Simulation summary

HSE predicts that the (112̄0) facet of AlGa₂As₃ (space group P3m1, trigonal) (10.2 Å thick) has an ionization potential (IP) of 5.5 eV.
PBE+D4 gives the (112̄0) facet of ordered Cs₀.₅Rb₀.₅I (space group R3̄m, rhombohedral) (13.5 Å thick) an ionization potential (IP) of 5.1 eV.
PBE+D3 predicts that the (0 0 1) facet of K₃Cl₂Br (space group Immm, orthorhombic) (13.8 Å thick) has an ionization potential (IP) of 5.6 eV.
HSE06@PBE predicts that the (11-20) surface of InAl2P3 (space group P3m1) (7.9 Å film) has an ionization potential (IP) of 6.0 eV.
SCAN gives a film, in (110) orientation, of barium chloride (BaCl₂) (~10 Å thick, outermost Ba replaced by Pb) an ionization potential (IP) of 7.2 eV.
HSE06@PBE gives a film, in (0001) orientation, of rhodium sesquisulfide (Rh₂S₃) (~8 Å thick, outermost Rh replaced by Ir) an ionization potential (IP) of 5.7 eV.
HSE03 predicts that the (112̄0) facet of lithium aluminum disulfide (LiAlS₂) (space group P3m1, trigonal) (9.4 Å thick) has an ionization potential (IP) of 6.6 eV.
HSEsol gives the (1 0 0) facet of Ga₂InAs₃ (space group Imm2, orthorhombic) (4.1 Å thick) an ionization potential (IP) of 5.6 eV.
DFT-LDA predicts that a sheet of orthorhombic PdS2 (space group Pbca) (4 layers) has an ionization potential (IP) of 5.1 eV.
rev-vdW-DF2 gives an isolated sheet of WSeTe (space group P3̄m1, trigonal) (2L) an ionization potential (IP) of 4.4 eV.
r2SCANh gives the (0 1 0) facet of VTaO₅ (space group P2₁/m, monoclinic) (7.5 Å thick) an ionization potential (IP) of 7.5 eV.
HSE06@PBE predicts that an isolated sheet of 3R-tungsten disulphide (space group R3m, rhombohedral) (3L) (remark: doubtful) has an ionization potential (IP) of 5.4 eV. Experiment gives WS2 (R3m) an ionisation energy of 5.74 eV (film, 1 layer).